{"compound": "L12 MgAg₃", "system": "-1.6% biaxial strain in the (001) plane", "method": "EAM (force field)", "volume [Å³ per atom]": 18.1, "expt.": "unstrained MgAg3 (Pm-3m): volume 17.34 Å³/atom (diffraction)"}
{"compound": "AlPt", "space_group": "Pm-3m", "system": "on the lattice of ScPt", "method": "PBE", "density of states within about 0.2 eV of the Fermi level [states/eV per atom]": 0.407}
{"compound": "Ni₃Pd", "space_group": "P6₃/mmc", "method": "PET-OMat-S (machine-learned potential)", "lowest optical phonon at the zone centre (negative if imaginary) [cm⁻¹]": 95.16}
{"compound": "In (indium)", "space_group": "I4/mmm", "system": "+1.5% biaxial strain in the (110) plane", "method": "PBE", "volume [Å³ per atom]": 27.8, "expt.": "unstrained In (I4/mmm): volume 26.14 Å³/atom (diffraction)"}
{"compound": "LuVSe₄", "space_group": "I4₁/amd", "method": "r2SCAN", "calculated smallest direct gap [eV]": 0.619}
{"compound": "LaPbTe₂", "space_group": "P4/mmm", "method": "HSE06", "calculated band gap [eV]": 0.00}
{"compound": "GaAuPdSn", "space_group": "P3m1", "method": "PBEsol", "volume [Å³ per atom]": 19.2}
{"compound": "CsCl-type LaIn", "method": "PET-OMAD-S (machine-learned potential)", "remark": "without LO-TO splitting", "highest zone-center phonon [cm⁻¹]": 101}
{"compound": "VMoC", "space_group": "P3m1", "method": "r2SCAN", "bulk modulus [GPa]": 260}
{"compound": "rock-salt calcium sulfide", "space_group": "Fm3̄m", "method": "PET-OMat-S (machine-learned potential)", "mean lattice thermal conductivity at 300 K [W/(m K)]": 22.98, "mean lattice thermal conductivity at 300 K with a single isotope of each element [W/(m K)]": 24.63}
{"compound": "Pb₄TeSe₃", "space_group": "Pm3̄m", "method": "PET-OMAD-S (machine-learned potential)", "formation energy [eV per atom]": -0.47}
{"compound": "zinc-blende cadmium telluride", "space_group": "F4̄3m", "method": "PET-OMAD-S (machine-learned potential)", "longitudinal speed of sound in a polycrystal [km/s]": 3.187, "transverse speed of sound in a polycrystal [km/s]": 1.533, "elastic Debye temperature [K]": 157.9, "expt.": "longitudinal speed of sound 3.35 km/s (zincblende), transverse speed of sound 1.7 km/s (zincblende, 300 K), Debye temperature 158 K"}